Simulation summary

When I1 La1 O1 (P4/nmm) is measured, the optical gap is 4.82 eV (powder, diffuse reflectance edge). We ran hybrid DFT (HSE06) on tetragonal I1 La1 O1 [P4/nmm] and found that its calculated VBM–CBM gap is 4.64 eV.
We ran DD-r²SCANH with spin-orbit coupling on La2Cd3Sn3O12 [P-1] and found that its calculated VBM–CBM gap is 3.50 eV.
We ran G0W0 with spin-orbit coupling on rhombohedral O12 Rb4 Sb1 Ta3 [R3m] and found that its calculated VBM–CBM gap is 4.27 eV.
When orthorhombic La1 Ru1 Si2 [Cmcm] is calculated with DFT (r2SCAN), the calculated VBM–CBM gap is 0.00 eV.
When monoclinic B1 Cs3 P2 [C2/c] is calculated with r²SCAN+rVV10, the calculated VBM–CBM gap is 2.06 eV.
When orthorhombic K1 P1 Sr1 [Pnma] is calculated with DFT (r2SCAN), the calculated VBM–CBM gap is 1.98 eV.
We ran DFT (r2SCAN) on orthorhombic Cu1 La2 [Cmcm] and found that its calculated VBM–CBM gap is 0.00 eV.
When NaAg(IO3)2 [R3] is calculated with r²SCANh, the calculated VBM–CBM gap is 4.18 eV.
When BaCd2As2 (P-3m1) is measured, the band gap is 0.73 eV (powder, photoluminescence). When CaAl2Si2-type BaCd2As2 [P-3m1] (start: r²SCAN) is calculated with GW (G₀W₀@r²SCAN), the calculated VBM–CBM gap is 1.01 eV.
When tetragonal Ca1 H2 Pt1 [P4/mmm] is calculated with DFT-PBEsol, the calculated VBM–CBM gap is 0.00 eV.
When Mg1 O2 Zn1 (alloy, P63mc) is measured, the band gap is 4.5 eV (film). We ran hybrid DFT (HSE06) on cubic Mg1 O2 Zn1 [F-43m] and found that its calculated VBM–CBM gap is 3.50 eV.
When orthorhombic Ag2 F4 O1 Ti1 [Pnma] is calculated with hybrid DFT (HSE06), the calculated VBM–CBM gap is 3.85 eV.
We ran hybrid DFT (HSE06) on trigonal Bi4 S7 Sn1 [P-3m1] and found that its calculated VBM–CBM gap is 1.07 eV.
We ran DFT-PBE on hexagonal Al2 Mg6 Pd1 [P-62m] and found that its calculated VBM–CBM gap is 0.00 eV.
We ran HSE06+D3 on monoclinic H2 Hg1 O4 P1 [P2_1/c] and found that its calculated VBM–CBM gap is 4.74 eV.
When orthorhombic O3 Sr1 Te1 [Ama2] is calculated with DD-r²SCANH with spin-orbit coupling, the calculated VBM–CBM gap is 3.59 eV.